r²SCAN run on La2NiP2 (space group P63/mmc), (10-14) surface, no spin finished: electron work function = 3.1 eV
r²SCAN run on (112)-oriented tetragonal Al2SbP surface (space group P-4m2) finished: surface formation energy = 0.7 J/m2
r²SCAN run on (001)-oriented orthorhombic TiCu3Zn surface (space group Cmcm) finished: surface formation energy = 1.7 J/m2
r²SCAN run on tetragonal TlNb4O5F (space group P4/mmm) finished: majority-minus-minority spin polarisation of the current = 0.00 %, smallest principal plasma frequency = 0.75 eV, ωp (maximum over directions) = 3.06 eV, resistivity × mean free path (ρλ) = 36.1 10⁻¹⁶ Ω m², product of bulk resistivity and mean free path along the most favourable axis = 25.1 10⁻¹⁶ Ω m², resistivity times electron mean free path along the axis where the product is largest = 291.5 10⁻¹⁶ Ω m²
r2SCANh run on Tm2Te4O11 (space group C2/c) finished: cell volume per atom = 14 Å³ per atom [observed: volume 14.14 Å³/atom (diffraction)]
anisotropic Eliashberg theory in r2SCAN run on rhombohedral Ru4Rh5 (space group R-3m), spin-orbit: if heavy finished: anisotropic Migdal–Eliashberg critical temperature Tc (r²SCAN, SOC-corrected where applicable) = 1.0 K
r²SCAN run on K2NiF4-type Sr2CoO4 finished: cell volume per atom = 13 Å³ per atom
r²SCAN run on CuMnTiS4 (space group Imma), (013) surface finished: surface formation energy = 0.6 J/m2
r2SCAN+rVV10 run on chalcopyrite MgSnSb2 finished: BTE-calculated LTC along the a axis at 300 K using r2SCAN = 7.88 W/m-K, b-axis κl at T = 300 K obtained by solving the BTE with the r²SCAN functional = 7.88 W/m-K, c-axis lattice thermal conductivity at 300 K from the Boltzmann transport equation with r2SCAN = 8.02 W/m-K, phonon mean free path at 50% cumulative lattice thermal conductivity at 300 K (BTE, r2SCAN) = 311.9 nm, average LTC at 300 K excluding isotope scattering, from r2SCAN Boltzmann transport calculations = 8.04 W/m-K, Γ_4ph/Γ_total of heat-carrying phonons at 300 K (r2SCAN, BTE) = 18.9 %
r2SCAN+rVV10 run on monoclinic Sc3Te2S2 (space group C2/m) finished: cell volume per atom = 24 Å³ per atom
r2SCAN, with independent particles run on rhombohedral Fe2Co2Ge (space group R-3m) finished: k_film(248 nm) = 1.92, film n at 248 nm = 1.87
r²SCAN run on tetragonal CaSeO4 (calcium selenate) (space group I4_1/a) finished: net magnetic moment μ = 0.0 Bohr magnetons per atom